PBEsol predicts that a neutral Si_{Co} center in CoLaSi in P4/nmm, tetragonal (24-atom cell, from the pure elements) has a defect formation energy of 0.95 eV.
PBEsol predicts that the (110) face of B2 RuSc in Pm-3m, cubic (9.0 Å film) has a density of states within about 0.2 eV of the Fermi energy of 0.991 states/eV per atom.
MS2 gives an isolated sheet of CrSBr (chromium sulfide bromide) in Pmmn, orthorhombic (2 layers) a calculated energy gap of 1.45 eV. Experiment gives CrSBr (Pmmn) an optical gap of 1.33 eV (film, 3 layers, 4 K, micro-photoluminescence).
PBE gives a (111) slab of CdF2 (cadmium fluoride) (about 10 Å thick, with Cl for the outermost F) a calculated energy gap of 2.88 eV.
PBEsol predicts that B4P3N in P-43m, cubic has a calculated energy gap of 0.47 eV.
PET-MAD-S 1.6 (machine-learned potential) predicts that a neutral v_{Si} center (next to 1 C) in Si4CGe3 in Amm2, orthorhombic (32-atom cell, from the pure elements) has a defect formation energy of 1.62 eV.
MACE-MPA-0 (machine-learned potential) gives a neutral v_{Ca} center in TaCaO3 in Pm-3m, cubic (40-atom cell, from the pure elements) a defect formation energy of 0.23 eV.
r2SCAN predicts that the (100) face of ordered Hf0.5Zr0.5Si in Pmn21, orthorhombic (7.5 Å film) has a calculated energy gap of 0.00 eV.
PW91 predicts that the (010) face of CoFeB2 in Pmc21, orthorhombic (3.9 Å film) has a WF of 4.54 eV.
optB88-vdW predicts that the (110) face of RuAl2 in Fm-3m, cubic (10.2 Å film) has a WF of 4.70 eV.
PBEsol predicts that a sheet of WMoSeTe3 in C2/m (2 layers) has an ionization energy of 4.60 eV.
PBE gives a neutral N vacancy in ZrN in I4/mmm (under -3% of biaxial strain in the (001) plane, 32-atom cell, Zr-rich) a defect formation energy of -0.36 eV.
PBEsol+D3(BJ) gives the (0001) surface of LiZn3 in P63/mmc (8.6 Å film) a WF of 4.20 eV.
r2SCAN gives ordered Ta0.5Nb0.5C in P-6m2, hexagonal a formation enthalpy of -0.58 eV per atom.
HSE06@PBE gives Ag substituting for Ge in GeO2 in I41/amd (1 in 10) (remark: doubtful) a calculated largest energy gap near the Fermi level of 1.556 eV. Experiment gives undoped GeO2 (rutile, P42/mnm) a band gap of 4.6 eV (single crystal, spectroscopic ellipsometry).
LDA gives WGeSi in I4mm, tetragonal a mean atomic volume of 14.0 Å^3/atom.
HSEsol gives the (100) surface of LiCuBr2 in Pmn21 (4.0 Å film) a calculated energy gap of 4.13 eV.
PW91 gives the (11-20) face of GaAl2P2As in P3m1, trigonal (3.9 Å film) an electron affinity of 3.77 eV.
optB86b-vdW gives rock-salt zirconium carbide a density of states within about 0.4 eV of the Fermi energy of 0.158 states/eV per atom.
PBE+D3(BJ) predicts that ordered In0.5Ga0.5S0.25Se0.75 in P3m1, trigonal has an elastic modulus C13 of 11.23 GPa, an elastic modulus C33 of 37.93 GPa and an elastic modulus C44 of 8.49 GPa.
r2SCAN gives Pb4HfZrTi2O12 in Imm2 (remark: doubtful) an electron effective mass m* of 1.20 m0.
PBEsol predicts that the (111) face of alpha-aluminum (14.0 Å film) has a density of states within about 0.2 eV of the Fermi energy of 0.467 states/eV per atom.
PBE predicts that the (110) face of AlNiRuTi in P4mm, tetragonal (4.3 Å film) (remark: doubtful: it includes the strain energy of another functional's geometry) has a γ_surf of 1.88 J m-2.
PBEsol predicts that a Hf_{Zr} center (site 2 of 3) in Mo2WZr3N6 in R3, rhombohedral (11.1% Hf) has a lattice constant a of 5.096 angstrom, a c of 17.38 angstrom, an avg. dopant–NN distance (6 neighbors) of 2.253 angstrom and a change in cell volume per atom of -0.170 %.